Simulation summary

formula & space group & system & functional & remark & result & observed \\
\hline
AgGaO2 & P3m1 & - & MACE-MPA-0 (machine-learned potential) & - & cell volume per atom 12 A^3/atom & AgGaO2 (Pna21): volume 13.59 Å³/atom (293 K, diffraction) \\
monoclinic C$_{4}$H$_{8}$N$_{2}$S$_{2}$ & C2/c, monoclinic & at 2 GPa & HISS & - & calculated E$_{g}$ (direct) 5.771 eV & - \\
orthorhombic ScCo$_{2}$Ga & Cmcm, orthorhombic & - & MACE-MPA-0 (machine-learned potential) & doubtful: it relaxed to a cell whose proportions differ from the given one's by over 8% & cell volume per atom 14 A^3/atom & - \\
Sn3GeTe4 & P2/c & - & HSE & - & calculated E$_{g}$ (direct) 0.456 eV; optical transition energy (median) 1.743 eV & - \\
tetragonal TiNbSb & P4/nmm, tetragonal & - & PET-OMat-S (machine-learned potential) & - & formation energy per atom -0.3 eV atom⁻¹ & - \\
trigonal HfNbSe$_{3}$Te & P3m1, trigonal & - & rVV10 & - & C$_{33}$ 47.88 GPa; C$_{44}$ 13.12 GPa; Poisson's ratio (Hill) 0.235 & - \\
monoclinic Ta$_{2}$NbRe$_{4}$ & C2/m, monoclinic & - & MACE-MPA-0 (machine-learned potential) & - & formation energy per atom -0.2 eV atom⁻¹ & - \\
cubic In$_{2}$Pb & Fm$\bar{3}$m, cubic & - & rSCAN & doubtful: it includes the strain energy of another functional's geometry & formation energy per atom 0.1 eV atom⁻¹ & - \\
monoclinic Ba$_{2}$SrAl$_{2}$As$_{4}$ & C2/m, monoclinic & - & r²SCAN & - & formation energy per atom -1.2 eV atom⁻¹ & - \\
LuScH2Br4 & P-62m & - & HSE06+D3 & - & calculated E$_{gap}$ 4.0 eV & - \\
trigonal PbZnS$_{2}$O$_{8}$ & P$\bar{3}$, trigonal & on the lattice of BaZnS2O8 & GGA-PBEsol & doubtful & hole effective mass m$_{h}$* harmonically averaged over directions 2.299 m_e & - \\
tetragonal Sc$_{3}$PdNi$_{2}$ & P4/mmm, tetragonal & - & RPA@r2SCAN & - & formation energy per atom -0.6 eV atom⁻¹ & - \\
Ti2Al2WRu3 & P4mm & - & rMS-RPBEl & - & formation energy per atom -0.5 eV atom⁻¹ & - \\
tetragonal Ba$_{2}$Pt$_{2}$Pd$_{2}$P$_{3}$ & I$\bar{4}$m2, tetragonal & - & OFR2 & - & cell volume per atom 20 A^3/atom & - \\
rhombohedral Cu$_{2}$MoCl$_{6}$ & R$\bar{3}$, rhombohedral & -0.75% biaxial strain in the (0001) plane & rev-vdW-DF2 & - & cell volume per atom 21 A^3/atom & - \\
rhombohedral NaCu$_{3}$S$_{2}$ & R$\bar{3}$m, rhombohedral & - & LDA & doubtful: it includes the strain energy of another functional's geometry & formation energy per atom -0.4 eV atom⁻¹ & - \\
Hf3Nb3N4O6 & Amm2 & - & r²SCAN & - & crystallographic density D$_{x}$ 7.497 g/cc; avg. NN distance r$_{NN}$ 2.059 Å; a-axis length 10.45 Å; unit-cell edge length b 4.018 Å; c-axis length 10.20 Å; average of the 6 shortest interatomic distances from the Hf site 2.116 Å & - \\
CoPtAs & P4/nmm & - & LDA & doubtful: it includes the strain energy of another functional's geometry & formation energy per atom -0.2 eV atom⁻¹ & - \\
monoclinic Nb$_{2}$WRu$_{4}$Co & C2/m, monoclinic & - & PET-OMat-S (machine-learned potential) & - & lowest Γ-point phonon frequency excluding acoustic modes (imaginary reported as negative) -25.77 1/cm & - \\
tetragonal LaFeSi & P4/nmm, tetragonal & - & HSE & - & cell volume per atom 20 A^3/atom & - \\
tetragonal Ta$_{4}$FeP & P4/mcc, tetragonal & - & SOGGA & - & reflectance at 589 nm 55.74 %; RI at 589 nm 4.427; absorption index k at 589 nm 3.249; RI at 193 nm 2.029; absorption index k at 193 nm 2.594 & - \\
monoclinic Ni$_{7}$AuAl$_{4}$ & Pm, monoclinic & - & EAM (force field) & - & modulus of rigidity (Hill average) 27.11 GPa; Young's modulus (Voigt–Reuss–Hill average) 71.93 GPa; Poisson's ratio (Hill) 0.327; speed of sound (longitudinal, polycrystalline) 3.782 km/s; shear sound speed (polycrystalline) 1.919 km/s; Debye temperature (elastic) 269.2 K & - \\
HfPt2Se6 & C2/m & - & r2SCAN+D3(BJ) & - & CBM effective mass 0.61 m_e & - \\
Cu4Al3 & R3 & - & HSE & - & cell volume per atom 13 A^3/atom & - \\
A15 Nb3Sn & Pm-3n & - & OFR2 & - & cell volume per atom 18 A^3/atom & volume 18.42 Å³/atom (diffraction) \\
AuCu3-type UPb$_{3}$ & Pm$\bar{3}$m, cubic & - & r²SCAN & - & cell volume per atom 29 A^3/atom & volume 27.36 Å³/atom (diffraction) \\
monoclinic W$_{18}$O$_{49}$ & - & +1.5% biaxial strain in the (001) plane, other dimensions held & optB86b-vdW & - & density of states N(E) averaged over approximately E$_{F}$ ± 0.4 eV 0.194 states/eV per atom & - \\
monoclinic Zr$_{5}$PbSe$_{8}$ & C2/m, monoclinic & - & HSE & - & density of states N(E) averaged over approximately E$_{F}$ ± 0.4 eV 0.406 states/eV per atom & - \\
monoclinic BaBi$_{2}$ & C2/m, monoclinic & - & MACE-MPA-0 (machine-learned potential) & - & lowest Γ-point phonon frequency excluding acoustic modes (imaginary reported as negative) 27.07 1/cm & - \\
trigonal InGa$_{3}$N$_{3}$Sb & P3m1, trigonal & - & PET-OMAD-S (machine-learned potential) & doubtful: the cell is unstable against strain in DFT & C$_{11}$ 168.7 GPa; C$_{12}$ 72.74 GPa; C$_{13}$ 37.12 GPa; C$_{33}$ 132.7 GPa; C$_{44}$ -13.86 GPa & - \\
La2CuO4 & Cmce & - & TM & - & calculated E$_{gap}$ 0.0 eV & - \\
Mg3CdO4 & Cmmm & - & r2SCAN+rVV10 & doubtful & hole effective mass m$_{h}$* harmonically averaged over directions 1.017 m_e & - \\